First-principles data

formula; space group; case; lab value; method; remark; E_vac − E_VBM [eV]
HfOS; P213, no. 198; (001) face, 11.3 Å thick film; -; GGA-PBEsol; -; 5.16
Mo3S5Se; Cm; sheet, 1 layer; -; PBE+D3(BJ); doubtful; 5.91
Ge3Si; P63mc, no. 186; (10-10) face, 13.7 Å slab, dangling bonds saturated with H; -; GGA-PBE; -; 4.36
rutile GeO2; -; (101) face, 4.8 Å thick film; -; GGA-PBE; -; 8.94
K2NaCl3; P-3m1, no. 164; (11-20) face, 4.3 Å thick film; -; GGA-PBE; -; 6.14
InAl3N4; P3m1, no. 156; (11-20) face, 8.0 Å thick film; -; GGA-PBEsol; -; 5.39
SiO2; -; (001) film, ~9 Å thick, outermost O replaced by Se; -; GGA-PBE; -; 6.46
CsI3; Pnma; (001) surface, 15.7 Å film; -; GGA-PBE; -; 6.06
fergusonite YNbO4; -; (010) face, 5.5 Å thick film; -; HSE06@PBE; -; 8.33
Sc3InN4; P4/mmm; (110) surface, 4.6 Å film; -; GGA-PBE; -; 3.83
BiSbS3; P21/m, no. 11; sheet, 3-layer; -; DFT-LDA; -; 6.00
Ga2BAs3; P3m1; (11-20) surface, 3.9 Å film; -; GGA-PBEsol; -; 5.41
SrAl2Si2; P-3m1, no. 164; (11-20) face, 4.2 Å thick film; -; GGA-PBEsol; -; 4.10
SnGeSe4; P2/m, no. 10; sheet, 1L; -; revPBE+D3(BJ); -; 5.80
In2NAs; P3m1, no. 156; (11-20) face, 5.8 Å thick film; -; GGA-PBEsol; -; 4.99
wurtzite CdSe; P63mc; (10-10) surface, 15.2 Å film; CdSe (P63mc): ionisation energy 6.62 eV (photoemission); WC; -; 5.76
beta-Ge3N4; P63/m; (0001) surface, 7.7 Å film; -; r2SCAN meta-GGA; -; 6.18
Be3ZnS2Se2; R3m, no. 160; (11-20) face, 5.4 Å thick film; -; GGA-PBEsol; -; 6.07
rocksalt PbTe; Fm-3m, no. 225; (110) face, 18.6 Å thick film; PbTe (Fm-3m): ionisation energy 5 eV (photoemission threshold); r2SCAN meta-GGA; -; 4.97
GaBP2; R3m, no. 160; (11-20) face, 7.0 Å thick film; -; HSE06@PBE; -; 5.77
GaAl3As3Sb; Cm, no. 8; (010) face, 10.2 Å thick film; -; GGA-PBEsol; -; 5.09
SnBiSbTe4; R3m, no. 160; sheet, 2-layer; -; r2SCAN+rVV10; doubtful; 5.01
TiSi3C4; P3m1, no. 156; (11-20) face, 7.8 Å thick film; -; GGA-PBE; -; 4.83
ScAlN2; R3m; (11-20) surface, 8.1 Å film; -; vdW-DF-cx; -; 4.01
scheelite-type SrMoO4; I41/a; (001) surface, 9.1 Å film; -; GGA-PBEsol; -; 7.21
CdSb; Pbca, no. 61; (010) face, 4.1 Å thick film; -; r2SCAN meta-GGA; -; 4.64
Zn2SeTe; R3m, no. 160; (11-20) face, 8.4 Å thick film; -; HSE06@PBE; -; 6.00
Sc2BiSbSe4Te2; Cm; sheet, 1 layer; -; PBE+D3(BJ); doubtful; 4.53
HfZrSeS3; -; sheet; -; GGA-PBEsol; -; 6.04
AlAs; -; (10-10) film, ~14 Å thick, outermost As replaced by Sb; -; HSE06@PBE; -; 4.75
hexagonal InGaO3; P63/mmc; (10-10) surface, 5.8 Å film; -; GGA-PBE; -; 6.23
W2S3Se; Cm, no. 8; sheet, 3-layer; -; r2SCAN meta-GGA; doubtful; 4.67